## rhombohedral Al2NiTi3C [#160], NM calculation
r2SCAN meta-GGA results
volume: 13.3 Å3/atom

## monoclinic NbBa16P7O24N8 [#8]
r2SCANh results
volume: 16.4 Å3/atom

## monoclinic Cr2P3 [#12], NM calculation
r2SCAN meta-GGA results
volume: 13.0 Å3/atom

## triclinic Ru8CuSr7F48 [#1]
r2SCAN meta-GGA results
volume: 13.3 Å3/atom

## orthorhombic potassium thioantimonate
r2SCAN meta-GGA results
volume: 29.4 Å3/atom
observed: volume 29.12 Å³/atom (diffraction)

## triclinic Al8Mg7SrO8N8 [#1], NM calculation
HSE06 hybrid DFT results
volume: 11.5 Å3/atom

## orthorhombic Al5Sb3Te3 [#25]
r2SCANh results
volume: 30.9 Å3/atom

## gamma-NiZrH3
r2SCAN meta-GGA results
volume: 7.9 Å3/atom

## rhombohedral CsUBr6 (cesium hexabromouranate(V)) [#148]
r2SCAN+rVV10 results
volume: 35.5 Å3/atom

## tetragonal Bi2PdLa [#129]
r2SCAN+rVV10 results
volume: 27.1 Å3/atom

## triclinic Pt2Ni3 [#2]
r2SCAN meta-GGA results
volume: 12.7 Å3/atom

## TlSbCl4 [P21/c]
r2SCAN+rVV10 results
volume: 28.1 Å3/atom

## Rb3NbTe2Se2 [Pnma]
r2SCAN+rVV10 results
volume: 38.2 Å3/atom

## tetragonal InCuGeTe4 [#82]
r2SCAN+rVV10 results
volume: 31.4 Å3/atom

## trigonal AlGaN2 [#156]
r2SCAN meta-GGA results
volume: 10.9 Å3/atom

## cubic TiZr6N8 [#225]
r2SCAN meta-GGA results
volume: 12.3 Å3/atom

## monoclinic Sc6Se5 [#12]
r2SCAN+rVV10 results
volume: 21.0 Å3/atom

## cinnabar-type HgSe [P3221]
r2SCAN meta-GGA results
volume: 27.8 Å3/atom
observed: HgSe (F-43m): volume 27.98 Å³/atom (diffraction)

## rhombohedral TiEuAs2 [#166]
r2SCAN meta-GGA results
volume: 21.8 Å3/atom

## cubic Sc5Y3O12 [#230]
r2SCAN meta-GGA results
volume: 13.0 Å3/atom

## TaMo2O6 [P42/mnm], no spin
HSE06 hybrid DFT results
volume: 11.3 Å3/atom

## orthorhombic ZnSc2S [#63]
r2SCAN+rVV10 results
volume: 18.3 Å3/atom

## tetragonal AlGdSi [#109]
r2SCAN meta-GGA results
volume: 20.6 Å3/atom

## trigonal Zn4CaO5 [#156]
r2SCAN+rVV10 results
volume: 12.7 Å3/atom

## Sr26CaO27 [Fm-3m]
r2SCAN0 results
volume: 16.8 Å3/atom

## orthorhombic PbNiCe [#62]
r2SCAN meta-GGA results
volume: 22.7 Å3/atom

## orthorhombic Sn2MgO3 [#62]
r2SCAN meta-GGA results
volume: 15.7 Å3/atom

## SrMg3Cd12Te16 [I-43m]
HSEsol results
volume: 34.6 Å3/atom

## monoclinic V2TaC [#8]
r2SCAN meta-GGA results
volume: 12.8 Å3/atom

## rhombohedral Ag3AsSe3 [#161]
r2SCAN+rVV10 results
volume: 22.9 Å3/atom
observed: volume 23.06 Å³/atom (diffraction)

## rhombohedral chromium(III) chloride
r2SCAN+U+rVV10 results
volume: 22.2 Å3/atom
observed: CrCl3 (P3212): volume 22.60 Å³/atom (diffraction)

## tetragonal TaTmGe [#129]
r2SCAN meta-GGA results
volume: 20.4 Å3/atom